Computed values

Task: estimate the SevenNet-0 (machine-learned potential) result for Sc2InGaN4 (P4/mmm, #123).
Answer: enthalpy of formation -0.93 eV per atom

Q: What does DFT-PBE give for 18R-zinc(II) sulfide (+1% (0001) biaxial strain)?
A: The cell volume per atom is 20.5 Å³ per atom.
As measured, unstrained ZnS (P63mc) has a volume of 19.81 Å³/atom (diffraction).

Task: estimate the DFT-PBEsol result for Ga2Al5As7 (C2, #5) (C2-ordered, unlike-pair fraction 48%).
Answer: enthalpy of formation -0.39 eV per atom

Q: What does PET-OMAD-S (machine-learned potential) give for SnGe2Si3N8 (Pm, #6) (+3.6% (001) biaxial strain)?
A: The cell volume per atom is 12.4 Å³ per atom.

Q: What does SevenNet-0 (machine-learned potential) give for MnTi2SnO6 (R3, #146) (+1.5% (0001) biaxial strain)?
A: The strain energy per atom is 4.351 meV atom⁻¹ and the ⟨σ∥⟩ (tension positive) is 3.821 GPa.

Q: What does MACE-MPA-0 (machine-learned potential) give for Cu4ScGa3O8 (P-3m1, #164)?
A: The cell volume per atom is 12.0 Å³ per atom.

Q: What does DFT-PBEsol give for Ta3NbO10 (Pmm2, #25) (-1% (100) biaxial strain)?
A: The electron effective mass is 0.56 m0.

Q: What does DFT-r2SCAN give for MnCo (P-6m2, #187) (+1.5% [0001] uniaxial strain)?
A: The average transverse strain is -0.322 %.

Task: estimate the PET-OMAD-S (machine-learned potential) result for rhodium monosilicide (P2_1/c, #14) (-3.6% [001] uniaxial strain).
Answer: strain energy per atom 10.99 meV atom⁻¹ and uniaxial stress (+ tensile, − compressive) -7.780 GPa

Q: What does DFT-PBE give for Li2CdSnSi2 (R3m, #160)?
A: The D(E) averaged from about 0.2 eV below to about 0.2 eV above EF is 0.163 states/eV per atom.

Q: What does PBE+D2 give for PdTeSe (P3m1, #156) (+3% (0001) biaxial strain)?
A: The D(E) averaged from about 0.2 eV below to about 0.2 eV above EF is 0.453 states/eV per atom.

Task: estimate the DFT-PBE result for B3Al2Sb5 (I-4m2, #119).
Answer: unit-cell parameter a 3.966 Å, lattice constant c 29.01 Å, density ρ 5.060 g/cc, average nearest-neighbour interatomic distance 2.409 Å, shortest Al nearest-neighbour distance 2.623 Å and distance from aluminum to the furthest atom in its first coordination sphere 2.624 Å

Task: estimate the PBE+U result for Li2MnZrF8 (I-4, #82).
Answer: highest spin moment of any atom 4.700 Bohr magnetons

Q: What does LAK give for IrCuAl2 (P4/mmm, #123)?
A: The enthalpy of formation is -0.65 eV per atom.

Q: What does DFT-PBE give for SrLuAl4Ge4 (P2/m, #10) (+2.4% (001) biaxial strain)?
A: The cell volume per atom is 22.7 Å³ per atom.

Q: What does DFT-PBEsol give for Si2GeO6 (C2, #5) (-3% (001) biaxial strain)?
A: The unit-cell parameter a is 8.396 Å, the b is 4.774 Å, the lattice constant c is 5.585 Å, the density ρ is 3.335 g/cc, the average nearest-neighbour interatomic distance is 1.649 Å and the shortest Ge nearest-neighbour distance is 1.756 Å.

Task: estimate the PBE+U result for Ag5FeO4 (Aea2, #41).
Answer: unit-cell parameter a 5.612 Å, b 9.750 Å and lattice constant c 11.25 Å

Task: estimate the PBE+U result for MgCuCrO4 (Pnma, #62).
Answer: highest spin moment of any atom 1.890 Bohr magnetons

Q: What does PET-OMAD-S (machine-learned potential) give for germanium oxide (P4_12_12, #92) (at p = 6 GPa)?
A: The cell volume per atom is 11.9 Å³ per atom.
In experiments on GeO2 (P42/mnm) at ambient pressure, the volume is 9.20 Å³/atom (diffraction).

Q: What does DFT-r2SCAN give for hafnium titanate (P2_12_12, #18) (remark: doubtful)?
A: The electron effective mass is 4.20 m0.

Q: What does DFT-PBE give for HfZrAs4 (Pmn2_1, #31) (+1.5% (100) biaxial strain)?
A: The D(E) averaged from about 0.4 eV below to about 0.4 eV above EF is 0.171 states/eV per atom.

Task: estimate the PET-OMAD-S (machine-learned potential) result for Ba2TiSnO6 (P4mm, #99) (+2% (001) biaxial strain).
Answer: cell volume per atom 13.8 Å³ per atom

Q: What does DFT-PBEsol give for HfZrW2Nb2 (Imm2, #44) (fixed HfZrW2Mo2 cell)?
A: The D(E) averaged from about 0.2 eV below to about 0.2 eV above EF is 0.825 states/eV per atom.

Task: estimate the DFT-PBE result for Al7P3As4 (C2, #5).
Answer: shortest As nearest-neighbour distance 2.470 Å and distance from arsenic to the furthest atom in its first coordination sphere 2.479 Å